First-principles data

ordered BiSbSe0.5TeS1.5, 2D form
functional: PBE0@PBE
theoretical smallest direct gap: 1.676 eV

AlB7N8 (No. 44)
functional: r2SCAN+rVV10
theoretical smallest direct gap: 3.228 eV

ordered KCl0.5Br0.5 (No. 166), (0001) in-plane biaxial strain of -0.5%
functional: GW (G0W0@PBE)
theoretical smallest direct gap: 7.277 eV

WZ GaAs
functional: AM05
theoretical smallest direct gap: 0.334 eV
lab value: GaAs (cubic, F-43m): band gap = 1.4 eV (298 K)

B2PN (No. 115)
functional: GW (G0W0@PBE)
theoretical smallest direct gap: 1.266 eV

In3GaP4 (P-43m)
functional: PBE+D3
theoretical smallest direct gap: 0.661 eV
lab value: In0.75Ga0.25P (P63mc): band gap = 1.6 eV (nanostructure, 10 K, photoluminescence assigned to band-to-band emission)

TiGeSi2O8 (No. 156)
functional: PBE0
theoretical smallest direct gap: 7.042 eV

Janus SnSSe (No. 156)
functional: PBE+D3(BJ)
theoretical smallest direct gap: 1.239 eV

AlBP2 (No. 187)
functional: PBE+D3(BJ)
theoretical smallest direct gap: 0.164 eV

calcite (CaCO3)
functional: HSE06@PBE
theoretical smallest direct gap: 7.344 eV

KLiSnN2 (No. 115), (100) in-plane biaxial strain of +1%
functional: HSE06@PBE
theoretical smallest direct gap: 1.618 eV

ordered Ga0.6Al0.4Sb (No. 160)
functional: PBE+D3
remark: doubtful: the gap is so narrow that the bands may be crossed or inverted
theoretical smallest direct gap: 0.089 eV
lab value: Ga0.6Al0.4Sb (alloy, F-43m): band gap = 1.16 eV (300 K, cast ingot, p-type 8.6e17 to 2.8e18 cm-3, optical)

Na2Li2OSe (R3m), on the lattice of Na2Li2OTe
functional: HSE06@PBE
theoretical smallest direct gap: 2.302 eV

trigonal kalsilite (KAlSiO4)
functional: PBE0@PBE
theoretical smallest direct gap: 7.133 eV

SrC2-II, -1% axial strain in the [001] direction
functional: PBE0@PBE
theoretical smallest direct gap: 4.651 eV

KLuS2 (No. 166)
functional: GGA-PBEsol
theoretical smallest direct gap: 2.917 eV